Computed values

wurtzite GaN (P63mc), +0.75% biaxial strain in the (0001) plane by HSE06@PBE -> theoretical band gap 3.1 eV [experiment: unstrained GaN (2H, P63mc): band gap = 3.4 eV]
ε-Ag3Sn (Pmmn), +1.2% biaxial strain in the (001) plane by PBEsol -> distance from tin to the furthest atom in its first coordination sphere 2.995 Å, strain perpendicular to the (001) plane -1.372 %
YSi2TaO8 (I-4m2) by PBEsol -> ρ_calc 5.721 g/cm³, nearest-neighbor distance averaged over all atoms 1.720 Å, unit-cell parameter a 6.665 Å, lattice parameter c 5.934 Å, average of the 8 shortest interatomic distances from the Y site 2.277 Å
Bi₂Mn₄O₉ (Pbam, orthorhombic) by PBE+U -> unit-cell parameter a 7.924 Å, lattice parameter b 8.651 Å, lattice parameter c 6.232 Å
Li₈OS₃ (Pm3̄m, cubic), ε_biax = +1.5% in the (001) plane by PBEsol+D3(BJ) (remark: doubtful) -> direction-averaged hole mass mh (harmonic mean) 0.740 mₑ
monoclinic HfO₂ (P2₁/c, monoclinic), under 6 GPa pressure by PBEsol -> unit-cell parameter a 5.003 Å, lattice parameter b 5.153 Å, lattice parameter c 5.138 Å, ρ_calc 10.68 g/cm³, nearest-neighbor distance averaged over all atoms 2.049 Å, smallest first-neighbour distance of oxygen 2.020 Å [experiment: HfO2 (P21/c): a = 5.116, b = 5.172, c = 5.295 Å (on the paper's own axes); HfO2 (monoclinic, baddeleyite type, P21/c) at ambient pressure: density = 10.108 g/cm³ (298 K, X-ray density)]
O₈PbSn₃ (Cmmm, orthorhombic) by r²SCAN -> theoretical lowest direct band-gap energy E_dir 0.872 eV
Al₁₀Cu₄Ru (R3̄m, rhombohedral), ε_biax = +0.8% in the (0001) plane by MACE-MPA-0 (machine-learned potential) -> atomic volume 17 Å³/atom